Q: What does DFT-r2SCAN give for a (331)-oriented surface of TiMnFe₄ [F4̄3m, no. 216]?
A: The surface energy is 2.47 J/m2.

Task: estimate the the study of adsorption in HSE06+D4 (starting from r2SCAN+rVV10's structures) result for a (001)-oriented surface of Ag₂HgSiTe₄ [I4̄2m, no. 121].
Answer: adsorption energy of S by HSE06+D4 0.79 eV and adsorption energy of O less that of S by HSE06+D4 0.072 eV

Q: What does an estimate of Ce³⁺'s light (PBEsol ΔSCF and a learned potential's force constants) give for Ca₄ZnO₅ [I4, no. 79]?
A: The estimated Stokes shift of Ce³⁺ is 0.31 eV and the estimated width of each of Ce³⁺'s two emission bands at 300 K is 234 meV.

Task: estimate the r2SCANh result for Li₄Ni₂Fe₅O₁₂ [P2₁, no. 4].
Answer: calculated band gap 2.16 eV

Q: What does DFT-HSE06 give for Ba₂₄W₇SeO₄₈ [Fm3̄m, no. 225]?
A: The magnetic moment is 0.00 μB/atom.

Q: What does r2SCANh give for johachidolite CaAlB₃O₇?
A: The calculated least direct gap is 6.89 eV, the density is 3.47 g/cm³ and the energy above competing phases is -7 meV/atom.
Experiment gives CaAlB3O7 (Cmme) a density of 3.37 g/cm³ (johachidolite).

Task: estimate the DFT-r2SCAN result for Ag₃SnTe₄ [I4̄2m, no. 121].
Answer: bulk modulus 43 GPa

Q: What does DFT-r2SCAN give for a (010)-oriented surface of wurtzite-stannite Li₂CdGeS₄?
A: The ionization potential is 6.28 eV.

Q: What does r2SCAN+rVV10 give for La₄SI₅ [C2/m, no. 12]?
A: The formation energy is -1.77 eV/atom.

Q: What does DFT-r2SCAN give for Nb4SiC2 [P63/mmc]?
A: The density is 7.16 g/cm³, the energy above competing phases is 171 meV/atom, the cohesive energy is 7.06 eV/atom and the states at Fermi level is 0.56 per eV per atom.

Task: estimate the DFT-r2SCAN result for ThZr₃N [Pmn2₁, no. 31].
Answer: formation energy -0.71 eV/atom

Q: What does r2SCAN+rVV10 give for a (311̄)-oriented surface of Ba₂LaAg₅S₆ [C2/m, no. 12]?
A: The surface energy is 0.61 J/m2.

Q: What does DFT-PBEsol give for lanthanum monosilicide (LaSi) [Cmcm, no. 63]?
A: The volume is 24.6 Å³/atom.
In experiments on LaSi (Pnma), the volume is 25.16 Å³/atom (diffraction).

Q: What does DFT-r2SCAN give for a (101̄)-oriented surface of Ba₁₇HgCr₁₂S₃₆ [P1, no. 1]?
A: The surface energy is 0.63 J/m2.

Task: estimate the DFT-r2SCAN result for VSi [R3̄m, no. 166].
Answer: magnetic moment 0.00 μB/atom

Task: estimate the r2SCAN+U result for Y₂MoO₆ [P2₁2₁2₁, no. 19].
Answer: calculated band gap 2.95 eV